We ran hybrid DFT (HSE06) on ZrCo2P2 (space group P-3m1) (under 3 GPa pressure) and found that its D(E) averaged from about 0.2 eV below to about 0.2 eV above E_F is 0.455 states/eV per atom.

When Pd ((111) biaxial strain, ε = -1.5%) is calculated with optB86b-vdW, the D(E) averaged from about 0.2 eV below to about 0.2 eV above E_F is 2.167 states/eV per atom, the mean magnitude of the group velocity on the Fermi surface is 2.970 10⁵ m/s, the orientationally averaged unscreened plasma frequency is 7.482 eV, the ω_p (basal plane) is 7.710 eV, the intraband plasma energy for polarisation parallel to the c axis is 7.004 eV and the direction-averaged resistivity scaling figure of merit (ρ_0λ) is 4.133 10⁻¹⁶ Ω m². In experiments on unstrained Pd (Fm-3m), the plasma energy is 5.46 eV (Drude fit by eye to infrared optical constants), the plasma energy is 5.67 eV (from infrared Drude fit, optical) and the plasma energy is 6.5 eV (crystalline, Drude fit).

We ran WC on alpha-Sn (space group Fd-3m) (+4.5% biaxial strain in the (001) plane) and found that its D(E) averaged from about 0.2 eV below to about 0.2 eV above E_F is 0.129 states/eV per atom.

When Cu5ZnSe (space group P4/mmm) (cell parameters taken from Ni5ZnSe) is calculated with DFT-PBEsol, the D(E) averaged from about 0.2 eV below to about 0.2 eV above E_F is 0.269 states/eV per atom.